At the PBEsol level, Ag2CoSnS4 (I-42m) shows a net magnetic moment of 0.00 μB/atom.
According to r²SCAN, MgHfFe4 (F-43m) has a net magnetic moment of 1.33 μB/atom.
According to PBEsol, MgLu2RhO6 (R-3) has a net magnetic moment of 0.07 μB/atom.
At the PBEsol+SOC level, PdFeOTe (P4/nmm) (-1.5% uniaxial strain along [110], other dimensions held) shows a net magnetic moment of 0.76 μB/atom.
According to revTPSS, Ti5Co (P4/mmm) has a net magnetic moment of 0.06 μB/atom.
At the HSE06 level, BaFeSeO6 (P312) (on the lattice of BaFeTeO6) (remark: doubtful) shows a net magnetic moment of 0.22 μB/atom.
According to PBEsol+SOC, Ni5Ge (Cmmm) has a net magnetic moment of 0.10 μB/atom.
Experiment gives MnCoNiSn (F-43m) a saturation moment per atom of 1.2 μB (5 K, magnetisation isotherm to 50 kOe). At the HSE06 level, quaternary Heusler MnCoNiSn shows a net magnetic moment of 1.51 μB/atom.
According to mBEEF, TiCo4Ga (F-43m) (on the lattice of LuCo4Ga) (remark: doubtful) has a net magnetic moment of 0.83 μB/atom.
According to PBEsol, Sr2FeTaO6 (Fm-3m) (remark: not the ground state) has a net magnetic moment of 0.48 μB/atom.
At the r²SCAN level, Cr2FeAl (Pmmm) (remark: doubtful: it relaxed to a cell whose proportions differ from the given one's by over 8%) shows a net magnetic moment of 0.39 μB/atom.
At the TM level, FeAu2Sb (I4/mmm) (remark: not the ground state) shows a net magnetic moment of 0.71 μB/atom.
At the LDA level, VInAsF6 (P3) shows a net magnetic moment of 0.33 μB/atom.
At the HSE06 level, MnHgS2 (P3m1) (on the lattice of CdHgS2) shows a net magnetic moment of 1.25 μB/atom.
At the WC level, Sr2RuBO6 (Fm-3m) (remark: not the ground state) shows a net magnetic moment of 0.15 μB/atom.
Measurements on unstrained FePt3 (disordered, Fm-3m) find a saturation moment per atom of 1 μB (disordered by plastic deformation, 24.9 at.% Fe). According to TPSS, isoferroplatinum (FePt3) (+3% uniaxial strain along [110], other dimensions held) (remark: not the ground state) has a net magnetic moment of 1.10 μB/atom.
According to AM05, Co2PtNi (I4/mmm) (-3% biaxial strain in the (100) plane) has a net magnetic moment of 1.15 μB/atom.
At the r²SCAN level, Ni3PtAu4 (R-3m) shows a net magnetic moment of 0.31 μB/atom.
According to PBEsol+SOC, BiCrF6 (R-3) has a net magnetic moment of 0.37 μB/atom.
According to PBEsol, TiCd2 (P6/mmm) has a net magnetic moment of 0.07 μB/atom.
As measured, unstrained Co2MnGa (L21, Fm-3m) has a saturation moment per atom of 1.01 μB (spontaneous magnetisation at 4.2 or 5 K). According to r²SCAN, L21 Co2MnGa (-0.8% uniaxial strain along [110]) has a net magnetic moment of 1.09 μB/atom.
At the PBEsol level, Fe3PtB2 (Fmm2) shows a net magnetic moment of 1.05 μB/atom.
At the TASK level, Ba2CrSbO6 (Fm-3m) (-0.75% biaxial strain in the (111) plane) shows a net magnetic moment of 0.30 μB/atom.
According to r²SCAN, Mn2Ge2STe3 (R3m) (remark: not the ground state) has a net magnetic moment of 1.25 μB/atom.
According to LDA, Cr2Ni3Pt3 (Fmmm) has a net magnetic moment of 0.57 μB/atom.
According to LDA, TiAu2 (I4/mmm) (+2.4% uniaxial strain along [100]) has a net magnetic moment of 0.00 μB/atom.
At the HSE06 level, RuCo2Ni2 (C2/m) (remark: doubtful: the cell isn't fully relaxed) shows a net magnetic moment of 1.47 μB/atom.
According to LDA, Fe2Ni3Ag (P4/mmm) has a net magnetic moment of 1.08 μB/atom.
According to PBEsol+SOC, KGdPo2 (P63/mmc) has a net magnetic moment of 1.73 μB/atom.
According to r2SCAN+rVV10, CdCo2O3 (P3m1) (remark: not the ground state) has a net magnetic moment of 1.00 μB/atom.
At the MS2 level, WVS3Se (P3m1) (+0.5% biaxial strain in the (0001) plane) shows a net magnetic moment of 0.15 μB/atom.
According to PBEsol+SOC, MgFe2O3 (Immm) has a net magnetic moment of 1.33 μB/atom.